First-principles data

DFT-LDA predicts that a nanosheet of 3R-tungsten disulfide (3 layers) (remark: doubtful) has an ionization potential of 5.25 eV. In the lab, WS2 (R3m) shows an ionisation energy of 5.74 eV (film, 1 layer). MACE-MPA-0 (machine-learned potential) gives La4ZrSi2O12 (R-3) a formation energy of -3.32 eV per atom. GGA-PBEsol predicts that a neutral S antisite on the Zn site (site 5 of 6) in Zn3S2Se (P3m1) (36-atom cell, from the pure elements) has a formation energy of 3.35 eV. GGA-PBEsol predicts that V substituting for W in Sr2NiWO6 (I4/m) (1 in 4) has a lattice constant a of 5.496 Å, a lattice constant c of 7.789 Å, a mean distance from the doped site to its 6 nearest neighbours of 1.890 Å and a change in volume per atom of -2.320 %.